{"formula": "indium(III) phosphide", "xc": "RPBE", "elastic tensor component C33 [GPa]": 81.5, "elastic tensor component C44 [GPa]": 40.1, "elastic tensor component C66 [GPa]": 40.1, "measured": "C44 = 45.6 GPa"}